Computed values

| Compound | Symmetry | System | expt. | Method | Remark | Work function Φ [eV] |
|---|---|---|---|---|---|---|
| orthorhombic TiHf₂N₃(001) slab | Immm, No. 71 | 18.7 Å thick film | - | rev-vdW-DF2 | - | 3.79 |
| cubic TlNa(001) slab | Fd3̄m, No. 227 | 9.3 Å thick film | - | AM05 | - | 2.35 |
| rhombohedral MoNaSO(112̄0) slab | R3m, No. 160 | 4.6 Å thick film | - | GGA-PBEsol | - | 2.90 |
| hexagonal Nb₃Te₄(0001) slab | P6₃/m, No. 176 | 3.6 Å thick film | - | optB88-vdW | - | 4.48 |
| tetragonal Ti₂HfN₃(110) slab | I4/mmm, No. 139 | 8.7 Å thick film | - | GGA-PBEsol | - | 2.54 |
| orthorhombic PdCo(100) slab | Pmmn, No. 59 | 9.2 Å thick film | - | r²SCAN | - | 4.36 |
| orthorhombic Ni₂Pd₄Si₃(010) slab | Amm2, No. 38 | 5.3 Å thick film | - | GGA-PBEsol | - | 4.80 |
| ordered MoTe₁.₅Se₀.₅ | - | nanosheet | - | rSCAN | doubtful | 4.52 |
| CaCoNiAs2 | I-4m2 | (100) surface, 8.0 Å film | - | WC | doubtful | 4.07 |
| rhombohedral C | R3̄m, No. 166 | nanosheet, thickness of 2 layers | C (bilayer graphene on H-terminated SiC, P63/mmc): work function = 4.92 eV (few layers, 2 layers, frequency-modulated Kelvin probe force microscopy) | GGA-PBE | doubtful | 4.33 |
| D022-Ga₃Ti(100) slab | - | 7.5 Å thick film | - | DFT-LDA | - | 4.63 |
| orthorhombic WNb(010) slab | Cmme, No. 67 | 6.8 Å thick film | - | GGA-PBE | - | 4.86 |
| TiAu2 | - | (001) film, about 13 Å thick | - | r²SCAN | doubtful | 5.07 |
| HfTaSe2Te2 | Pm | sheet, 2 layers | - | DFT-LDA | doubtful | 4.70 |
| orthorhombic TiSi(010) slab | Cmmm, No. 65 | 12.4 Å thick film | - | GGA-PBEsol | - | 3.65 |
| Cr | - | (001) film, about 10 Å thick, with Ni for the outermost Cr | - | GGA-PBEsol | doubtful | 4.76 |